[HSEsol] Ti5NbAl6 [Immm], (001) surface, 11.9 Å film: calculated bandgap = 0.0 eV
[DFT-HSE06] Ti₂PtNi₂, (100) slab, about 10 Å thick (on the ordered crystal's own axes), with Pd for the outermost Ni: calculated bandgap = 0.0 eV
[DFT-HSE06] Zr₃O₂, (101̄1) slab, about 12 Å thick, with Sn for the outermost Zr: calculated bandgap = 0.0 eV
[DFT-HSE06] ScHfRhCo [No. 216], (110) surface plane, 8.9 Å film: calculated bandgap = 0.0 eV
[DFT-r2SCAN] In4PSb3 [R3m], (11-20) surface, 9.0 Å film: calculated bandgap = 1.1 eV
[DFT-HSE06] MgBi₂ [No. 12], (001) surface plane, 8.6 Å film: calculated bandgap = 0.0 eV
[HISS] ordered Hf₀.₅Ti₁.₅Mn [No. 123]: calculated bandgap = 0.0 eV
[PBEsol+D3(BJ)] δ-GaSe: calculated bandgap = 0.8 eV; vs experimental value: GaSe (P63mc): band gap = 2.3 eV (film, 3 layers, 77 K, scanning tunnelling spectroscopy)
[HSE03] BiSbTe₃ [No. 160], ultrathin sheet, 3 layers: calculated bandgap = 0.6 eV
[DFT-HSE06] Co₄Ni [No. 71], (001) surface plane, 12.2 Å film: calculated bandgap = 0.0 eV
[DFT-HSE06] Cs₃RbBr₄F₄ [No. 38]: calculated bandgap = 3.9 eV
[HSE12s] YScIn₂N₄ [No. 99], (110) surface plane, 7.0 Å film: calculated bandgap = 1.6 eV
[HSEsol] YScIr [Pnma], (001) surface, 8.6 Å film: calculated bandgap = 0.0 eV
[DFT-PBEsol] Sr₂Cu [No. 12], (010) surface plane, 8.6 Å film: calculated bandgap = 0.0 eV
[DFT-PBEsol] Te₂SeSO₈ [No. 8]: calculated bandgap = 2.7 eV
[DFT-HSE06] BaLaSi₂ [No. 63]: calculated bandgap = 0.0 eV
[DFT-r2SCAN] Ir₂Ni [No. 62], (001) surface plane, 11.8 Å film: calculated bandgap = 0.0 eV
[DFT-HSE06] KAuI₄ [No. 14]: calculated bandgap = 1.1 eV
[DFT-r2SCAN] TaNbMoP₃ [No. 38], (010) surface plane, 4.9 Å film: calculated bandgap = 0.0 eV
[HISS] La₃Ga₂Ge₄ [No. 12], (110) surface plane, 12.0 Å film: calculated bandgap = 0.0 eV
[DFT-HSE06] VPd₃, (111) slab, about 11 Å thick, with Zn for the outermost Pd: calculated bandgap = 0.0 eV
[DD-RSH-CAM] K4AuCuP2 [C2/m]: calculated bandgap = 2.1 eV
[HISS] SrRuGe3 [P63/mmc], (10-10) surface, 10.6 Å film: calculated bandgap = 0.0 eV
[DFT-r2SCAN] Cs2KI3 [P-3m1]: calculated bandgap = 4.4 eV